HSEsol run on (100)-oriented Cs2LiS4V surface (Fddd), 7.3 Å slab (remark: doubtful: the gap is so narrow that the bands may be crossed or inverted) finished: calculated smallest valence-to-conduction band gap at the same k-point = 0.137 eV
HSE06@PBE run on (0001)-oriented AlGaO3 surface (R-3), 17.7 Å slab finished: calculated smallest valence-to-conduction band gap at the same k-point = 5.601 eV; vs measured: AlGaO3 (alloy, R-3c): band gap = 6.45 eV (film, XPS energy-loss onset)
LDA run on N2OTi2 (Cmc21) finished: calculated smallest valence-to-conduction band gap at the same k-point = 2.103 eV
PBE run on (101)-oriented ordered Mg2Si0.5Ge0.5 surface (P4/mmm), 7.2 Å slab finished: calculated smallest valence-to-conduction band gap at the same k-point = 0.683 eV
HSE06@PBE run on orthorhombic perovskite F3NaZn finished: calculated smallest valence-to-conduction band gap at the same k-point = 6.312 eV
PBE run on (10-10)-oriented wurtzite Si0.5Ge0.5 surface (P63mc), H-terminated 6.8 Å slab finished: calculated smallest valence-to-conduction band gap at the same k-point = 1.095 eV
PBE run on (100)-oriented Cs2S3 surface (Cmc21), 11.4 Å slab finished: calculated smallest valence-to-conduction band gap at the same k-point = 1.542 eV
r²SCAN run on CdSSeSn (R3m), 2D form, 3-layer slab finished: calculated smallest valence-to-conduction band gap at the same k-point = 0.567 eV
r²SCAN run on (11-20)-oriented wurtzite AlSb surface, 10.9 Å slab finished: calculated smallest valence-to-conduction band gap at the same k-point = 1.685 eV; vs measured: bulk AlSb (zincblende, F-43m): smallest direct gap = 2.3 eV (295 K, critical point E0, electroreflectance)
HSE06@PBE run on CdCl2 (R-3m), 2D form, 1-layer slab finished: calculated smallest valence-to-conduction band gap at the same k-point = 5.246 eV; vs measured: bulk CdCl2 (R-3m): band gap = 6.4 eV (single crystal, near-normal-incidence reflectance)
HSE06@PBE run on ordered In0.5Ga0.5Se (P3m1) finished: calculated smallest valence-to-conduction band gap at the same k-point = 0.996 eV
HSE06 run on ordered InP0.5As0.5 (R3m) finished: calculated smallest valence-to-conduction band gap at the same k-point = 0.576 eV
HSE06@PBE run on MgH4ZnO4 (P2/m), sheet, 1 layer finished: calculated smallest valence-to-conduction band gap at the same k-point = 4.440 eV
HSE06@PBE run on (100)-oriented AlO4Ta surface (I-4m2), 3.8 Å slab finished: calculated smallest valence-to-conduction band gap at the same k-point = 6.424 eV
r²SCAN run on HfSSe (P3m1), sheet, 3 layers finished: calculated smallest valence-to-conduction band gap at the same k-point = 1.840 eV
WC run on YInN2 (I41/amd), (001) surface, 9.3 Å film (remark: doubtful: the gap is so narrow that the bands may be crossed or inverted) finished: calculated smallest valence-to-conduction band gap at the same k-point = 0.134 eV
HSE06@PBE run on (001)-oriented ST12 Ge surface, H-terminated 10.5 Å slab finished: calculated smallest valence-to-conduction band gap at the same k-point = 1.846 eV
PBE+D3(BJ) run on MoS6W2 (Cm), 2D form, 1-layer slab finished: calculated smallest valence-to-conduction band gap at the same k-point = 1.825 eV
HSEsol run on SSeSn (P3m1), 2D form, 3-layer slab finished: calculated smallest valence-to-conduction band gap at the same k-point = 1.734 eV
PBEsol run on (10-10)-oriented Pb3STe2 surface (P-3m1), 11.7 Å slab finished: calculated smallest valence-to-conduction band gap at the same k-point = 0.464 eV
HSE06 run on (10-10)-oriented Cl2INa3 surface (P-3m1), 11.0 Å slab finished: calculated smallest valence-to-conduction band gap at the same k-point = 4.112 eV
LDA run on WSeTe (Pm), sheet, 1 layer finished: calculated smallest valence-to-conduction band gap at the same k-point = 1.347 eV
PBEsol+D3(BJ) run on (10-10)-oriented wurtzite AlN surface, 5.4 Å slab finished: calculated smallest valence-to-conduction band gap at the same k-point = 2.749 eV; vs measured: bulk AlN (wurtzite, P63mc): band gap = 6.2 eV (298 K)
HSEsol run on (001)-oriented B-O5Ta2 surface, 10.7 Å slab finished: calculated smallest valence-to-conduction band gap at the same k-point = 4.356 eV; vs measured: bulk O5Ta2 (Amm2): band gap = 4.0 eV (powder, diffuse reflectance)